DFT results

- PbSnSSe(11-20) surface (P3m1), 4.1 Å film: DFT-PBE (remark: doubtful: it includes the strain energy of another functional's geometry) surface energy 0.15 J/m2
- GaAlAs$_2$ (Pmn2$_1$): HSE06@PBE calculated band gap 1.96 eV
- Ga$_4$Te$_3$Se (P-3m1), bismuth replacing tellurium (site 3 of 3), 1 in 18: r2SCAN+D3(BJ) substitution energy 1.53 eV
- Sc$_2$CuAg (Fm-3m): DFT-r2SCAN (remark: doubtful: it includes the strain energy of another functional's geometry) energy of formation -0.27 eV/atom
- MgZn3O4 (Pm): HSEsol calculated widest gap near the Fermi level 2.776 eV, calculated gap between filled and empty levels 2.776 eV; vs lab value: MgZn3O4 (alloy, P63mc): band gap 3.83 eV (film, optical absorption)
- NbWO$_4$, (100) thin film, about 11 Å thick ({110} on the underlying tetragonal axes), with S for the outermost O: DFT-r2SCAN density of states within about 0.2 eV of the Fermi level 0.501 states/eV per atom
- Si$_9$C(11-20) surface (R3m), 3.7 Å film: DFT-PBEsol surface energy 0.93 J/m2
- Hf3CN2 (P21/m), neutral C vacancy, 24-atom cell: DFT-r2SCAN density of states within about 0.4 eV of the Fermi level 0.259 states/eV per atom